DFT results

Formula & Space group & Case & Functional & Remark & Result & experiment \\
\hline
Sn2Ge3Se2S3 & Cm & - & revTPSS & doubtful: the gap is so narrow that the bands may be inverted & m$_e$* 0.22 m₀ & - \\
ordered PbS$_{0.5}$Se$_{0.5}$(11$\bar{2}$0) surface & P3m1, no. 156 & film thickness 10.1 Å & HSE06@PBE & - & VBM depth below vacuum 4.75 eV & - \\
ordered Hg$_{0.5}$Zn$_{0.5}$Te(11$\bar{2}$0) surface & R3m, no. 160 & film thickness 8.9 Å & DFT-HSE06 & - & computed band gap 1.84 eV & - \\
ordered Al$_{0.25}$Ga$_{0.75}$P & P$\bar{4}$3m, no. 215 & - & DFT-PBE & - & frequency of the highest optical mode at Γ in the computed cell 417.4 cm⁻¹; energy of mixing ΔE$_{mix}$ (reference states: AlP and GaP, both in space group F$\bar{4}$3m) 2.359 meV per atom & - \\
WMoC & Pna2$_1$, no. 33 & - & MACE-MPA-0 (machine-learned potential) & - & lowest ω$_{opt}$(Γ) (< 0 if imaginary) 85.53 cm⁻¹ & - \\
GaBSb$_2$ & P$\bar{4}$m2, no. 115 & neutral point defect Sb$_{\mathrm{i}}$, 32-site supercell, all Δμ = 0 relative to the elemental phases & DFT-PBEsol & - & formation energy 2.59 eV & - \\
PbSb2O6 & P-31m & - & HSE06@PBE & - & computed band gap 3.07 eV & band gap = 3.54 eV (powder, UV-vis diffuse reflectance) \\
GeSc$_2$SeTe$_3$ & Imm2, no. 44 & neutral point defect v$_{\mathrm{Se}}$, supercell size: 35 atoms & DFT-PBEsol & doubtful: the moment doesn't fit the electron count, so bands are partly filled on this k-mesh & total spin magnetic moment of the cell 0.586 Bohr magnetons; largest single-site spin moment (m$_{max}$) 0.130 Bohr magnetons & - \\
TlBiCl4 & Cmmm & - & DFT-PBE & doubtful: it includes the strain energy of another functional's geometry & E$_{form}$ -1.01 eV atom⁻¹ & - \\
Au2Cu5 & C2/m & - & PET-OMat-S (machine-learned potential) & - & bulk modulus B 135 GPa & - \\
2H-MoSe2 & P63/mmc & Sb substituting for Mo, under +3% of biaxial strain in the (0001) plane, 1 in 8 & B3LYP & - & total spin magnetic moment of the cell 1 Bohr magnetons; largest single-site spin moment (m$_{max}$) 0.328 Bohr magnetons & - \\
yttrium monoaluminate & R$\bar{3}$c, no. 167 & - & DFT-PBEsol & - & average ε$_∞$ 4.278; long-wavelength index of refraction (isotropic average) 2.068; signed birefringence (n$_ε$ − n$_ω$) -0.046 & YAlO3 (Pnma): size of the birefringence = 0.017 (single crystal, at 589 nm); YAlO3 (orthorhombic distorted perovskite (Pbnm), Pnma): electronic permittivity = 3.7 (single crystal, along c, 300 K, spectroscopic ellipsometry); YAlO3 (orthorhombic, Pnma): refractive index = 1.938 (single crystal, at 589 nm, birefringent) \\